First-principles data

In the lab, Mg2SiO4 (Pnma) at ambient pressure shows an optical gap of 8.4 eV (optical absorption and reflectivity). Within HSE06 hybrid DFT, orthorhombic Mg2SiO4 [Cmc2_1, orthorhombic] (pressure: 15 GPa) is found to have a calculated smallest direct gap of 7.581 eV. Within LC-ωPBE, GaAlBAs3 [P3m1] (+1.5% biaxial strain in the (0001) plane) is found to have a calculated smallest direct gap of 5.618 eV. Within DFT (PBEsol), monoclinic Ba2CdIn2O6 [C2/m, monoclinic] is found to have a calculated smallest direct gap of 1.128 eV. Within HSE06+D3, monoclinic BF2 [P2_1/c, monoclinic] (pressure: 2 GPa) (remark: doubtful: it relaxed to a cell whose proportions differ from the given one's by over 8%) is found to have a calculated smallest direct gap of 6.903 eV. Within r2SCAN+D4, monoclinic CdInGaSe2Te2 [C2, monoclinic] (pressure: 4 GPa) is found to have a calculated smallest direct gap of 1.581 eV. Within HSE06 hybrid DFT, tetragonal ordered CsBaAs0.5Sb0.5 [P4mm, tetragonal] is found to have a calculated smallest direct gap of 1.483 eV. MgCd4S2Se3 [Imm2] (+1.5% biaxial strain in the (001) plane) was studied in HSE06 hybrid DFT, where its calculated smallest direct gap equals 1.989 eV. In experiments on Sr2SiS4 (monoclinic P21/m), the band gap is 4.35 eV (powder, diffuse reflectance). orthorhombic Sr2SiS4 [Ama2, orthorhombic] was studied in DD-RSH-CAM, where its calculated smallest direct gap equals 5.269 eV. tetragonal K2GeCl6 [I4/m, tetragonal] (sheared by +4.5% between the [100] and [001] axes) was studied in HSE06 hybrid DFT, where its calculated smallest direct gap equals 3.372 eV. monoclinic ordered SrZr0.5Ti0.5O3 [C2/m, monoclinic] was studied in PBE0, where its calculated smallest direct gap equals 4.979 eV. MgAg2SiSe4 [I-4] (on the lattice of MgAg2SiS4) was studied in r2SCAN+rVV10, where its calculated smallest direct gap equals 2.156 eV. orthorhombic In5GaP4Sb2 [C222, orthorhombic] (under uniaxial strain of +1% in the [010] direction, other dimensions fixed) was studied in B1WC, where its calculated smallest direct gap equals 0.519 eV.